Computed values

compound, symmetry, case, experimental value, theory, remark, result
AlGa2P3, Imm2, under +6.75% shear between [001] and [100], -, HSE06@PBE, -, calculated E_gap 1.9 eV
Al2GaInP4, P-42m, -, -, PBEsol, -, heat of formation -0.4 eV atom⁻¹
AgO4Re scheelite, -, -, formation enthalpy = -176 kcal/mol (298 K), r2SCAN, -, heat of formation -1.4 eV atom⁻¹
MoO6W, -, "2D sheet, +1% equibiaxial in-plane strain", -, r2SCAN, -, average distance from each atom to its closest neighbor 1.777 Å; vertical distance between the top and bottom atoms 6.280 Å; shortest Mo nearest-neighbour distance 1.669 Å; maximum distance from Mo to its first-shell neighbors 2.131 Å
Sb2Te3, R-3m, -, volume = 31.24 Å³/atom (diffraction), r2SCAN+rVV10, -, mean atomic volume 33 Å³ per atom
BaHf2O6Sr, Cmmm, -1.5% uniaxial strain parallel to [100], -, AM05, -, calculated direct band gap 3.735 eV
BeLa2Sb2Te, P-6m2, at 3 GPa, -, r2SCAN, -, cell length a 4.625 Å; c-axis lattice parameter 11.74 Å; D_calc 5.025 g cm⁻³; average distance from each atom to its closest neighbor 2.707 Å; shortest Te nearest-neighbour distance 3.394 Å; maximum distance from Te to its first-shell neighbors 3.394 Å
Ga2HgS4, C2, -, Ga2HgS4 (I-4): volume = 22.21 Å³/atom (diffraction), SevenNet-l3i5 (machine-learned potential), -, mean atomic volume 24 Å³ per atom
Al2STe, Fmmm, at 1 GPa, -, rev-vdW-DF2, -, "near-Fermi-level density of states (DOS, window half-width ≈ 0.2 eV) 0.110 states/eV per atom"
In2Ga2As3Sb, Cm, -1.5% biaxial strain in the (001) plane, -, PBEsol, -, energy difference ΔE with respect to the unstrained lattice 3.841 meV/atom; mean biaxial stress (tension positive) -1.505 GPa
TiV3O8, P2/m, -0.5% biaxial strain in the (001) plane, -, rSCAN, -, magnetization M 0.2 μ_B/atom
CHfNTi, R3m, under +1.5% shear between [1-100] and [0001], -, LDA, -, "near-Fermi-level density of states (DOS, window half-width ≈ 0.2 eV) 0.300 states/eV per atom; mean Fermi speed 6.597 10⁵ m/s"
La2O6PbTi, R-3, -, -, PBE+U, -, Debye temperature ΘD from the average sound velocity 332.5 K
Sr2ZrPbO6, I4/m, -, -, SCAN, doubtful: it includes the strain energy of another functional's geometry, structural energy difference relative to the Amm2 form -68.68 meV/atom
AgCl6CsInRb, F-43m, -, -, PBE, -, electron effective mass 0.27 m_e
CGeSn2, P-6m2, -, -, rev-vdW-DF2, -, D_calc 6.285 g cm⁻³; average distance from each atom to its closest neighbor 2.501 Å; cell length a 4.547 Å; c-axis lattice parameter 4.753 Å; average Sn-site bond length (3 nearest neighbors) 2.542 Å
Al3As2Sb, Cm, -, -, SevenNet-l3i5 (machine-learned potential), -, Debye temperature ΘD from the average sound velocity 298.2 K
2H-GaSb, -, -1.2% uniaxial strain parallel to [11-20], -, PBE+D3, -, mean atomic volume 29 Å³ per atom
MoS8W3, Imm2, under +0.75% shear between [100] and [010], "Mo0.25W0.75S2 (alloy, P63/mmc): band gap = 2.27 eV (1 layer, 300 K, scanning tunnelling spectroscopy)", PBEsol, -, calculated direct band gap 1.495 eV
O4TaTi, Cmmm, -, -, r2SCAN, doubtful: it includes the strain energy of another functional's geometry, heat of formation -3.1 eV atom⁻¹
HfN4Ti3, C2/m, "under biaxial strain of +2.4% in the (100) plane, other dimensions fixed", -, PBE, -, "near-Fermi-level density of states (DOS, window half-width ≈ 0.4 eV) 0.435 states/eV per atom; energy difference ΔE with respect to the unstrained lattice 21.82 meV/atom; mean biaxial stress (tension positive) 13.56 GPa"
Ga3InSe4, P3m1, -, -, LDA, doubtful: it includes the strain energy of another functional's geometry, heat of formation -0.5 eV atom⁻¹
Hf2S3Se, -, "sheet, +1.5% uniaxial strain in its plane, at right angles to a shortest lattice vector", -, HSE06@PBE, -, electron affinity (EA) 4.7 eV
trigonal Se, P3221, -, smallest direct gap = 1.95 eV (at an unstated temperature), PBE+D3, -, calculated direct band gap 0.620 eV